With HSE06, we obtain for melilite-type CdSr2Ge2OS6 a theoretical lowest direct bandgap of 3.70 eV. Experiment gives it a band gap of 2.95 eV (optical).